Computed values

PET-OMat-S (machine-learned potential) predicts that Sn$_2$NiCoCa (I$\bar{4}$m2, tetragonal) has a cell volume per atom of 21 A^3/atom. r2SCAN predicts that BeLiNaGeSe$_4$ (I$\bar{4}$, tetragonal) (uniaxial strain ∥ [001]: +1%, transverse dimensions constant) has a hole effective mass (harmonic mean over directions) of 0.640 m0. PBEsol predicts that Fe$_2$CaC$_2$ (I4/mmm, tetragonal) has a ΔE$_f$ of -0.2 eV atom⁻¹. HSE06 predicts that Y$_4$C$_3$ (I$\bar{4}$3d, cubic) has a calculated direct band gap of 1.161 eV. r2SCAN gives SnZrPb$_2$O$_6$ (Pm, monoclinic) (+0.75% biaxial strain parallel to (001)) a cell volume per atom of 14 A^3/atom. r2SCAN gives SrMg4O5 (C2/m) (+3% biaxial strain in the (001) plane) a longest Sr–neighbour distance in the first coordination sphere of 2.469 Å and a (001) out-of-plane strain of -4.175 %. r2SCAN predicts that HgYCsSe$_3$ (Cmcm, orthorhombic) (+0.75% strain applied along the [010] axis) has a cell volume per atom of 32 A^3/atom. Measurements on unstrained HgYCsSe3 (Cmcm) find a volume of 30.65 Å³/atom (153 K, diffraction). WC predicts that Zn$_6$RhMn (Fm$\bar{3}$m, cubic) has a calculated energy band gap of 0.0 eV. Stillinger-Weber (force field) gives ordered Hg$_{0.5}$Cd$_{0.5}$Se$_{0.5}$Te$_{0.5}$ (P3m1, trigonal) (uniaxial strain ∥ [1$\bar{1}$00]: +2.4%, transverse dimensions constant) a strain energy E$_s$ of 4.072 meV per atom and a uniaxial stress (+ tensile, − compressive) of 1.747 GPa. HSE06 gives Au$_4$V (C2/m, monoclinic) (-0.8% biaxial strain parallel to (001)) a calculated energy band gap of 0.0 eV. PBEsol gives Pb$_3$SnK$_4$Br$_{12}$ (I4/m, tetragonal) a hole effective mass (harmonic mean over directions) of 0.195 m0. PET-MAD-S 1.6 (machine-learned potential) predicts that Al$_2$In (P$\bar{3}$m1, trigonal) (-3% biaxial strain parallel to (0001)) (remark: without LO-TO splitting) has an ω$_{max}$(Γ) of 285 cm⁻¹. WC predicts that face-centered cubic Ag (-1.5% biaxial strain parallel to (110)) has a mean density of states in a window of roughly ±0.2 eV centred on E$_F$ of 0.267 states/eV per atom and a Fermi-surface average of v$_F$ of 14.09 10⁵ m/s. SCAN gives B2 GaRu (+0.75% biaxial strain parallel to (001)) a mean density of states in a window of roughly ±0.2 eV centred on E$_F$ of 0.818 states/eV per atom, a Fermi-surface average of v$_F$ of 5.215 10⁵ m/s, a strain energy E$_s$ of 1.452 meV per atom and a mean in-plane normal stress in the tension-positive convention of 2.746 GPa. r2SCAN gives C$_4$H$_5$F$_2$NO$_2$ (P2$_1$/c, monoclinic) (P = 3 GPa) (remark: doubtful) a hole effective mass (harmonic mean over directions) of 7.179 m0. r2SCAN gives Pt$_2$Rh$_3$Co$_3$ (Pmm2, orthorhombic) (remark: doubtful: it includes the strain energy of another functional's geometry) a ΔE$_f$ of 0.0 eV atom⁻¹. PET-OMat-S (machine-learned potential) predicts that Sn$_2$AgAuNi (P3m1, trigonal) has a ΔE$_f$ of 0.0 eV atom⁻¹. PBEsol predicts that Ru$_3$Mg$_2$O$_8$ (C2/m, monoclinic) (remark: doubtful) has a magnetic moment per atom of 0.2 μB per atom. r2SCAN gives LaCdPTe (R-3m) a G$_{VRH}$ of 11.98 GPa, an E$_{VRH}$ of 30.39 GPa, an elastic tensor component C$_{11}$ of 71.62 GPa, an elastic tensor component C$_{12}$ of 20.44 GPa and an elastic tensor component C$_{13}$ of 7.89 GPa. PET-OMat-S (machine-learned potential) gives NiPtCoMn (Pmmm, orthorhombic) a cell volume per atom of 13 A^3/atom. OFR2 predicts that Li7Mn5O12 (P2/m) (-3% biaxial strain in the (100) plane, other dimensions held) has a magnetic moment per atom of 0.5 μB per atom. r2SCAN predicts that AlZn$_5$Ag$_2$ (I4/mmm, tetragonal) (initial symmetry I4mm) has a cell volume per atom of 15 A^3/atom. PET-OMat-S (machine-learned potential) predicts that Ir$_2$Zr$_2$La (I4/mmm, tetragonal) (remark: without LO-TO splitting) has an ω$_{max}$(Γ) of 223 cm⁻¹. r2SCAN gives PbSnCd$_2$PAs$_3$ (P1, triclinic) (+3% biaxial strain parallel to (001)) a strain energy E$_s$ of 9.759 meV per atom and a mean in-plane normal stress in the tension-positive convention of 1.828 GPa.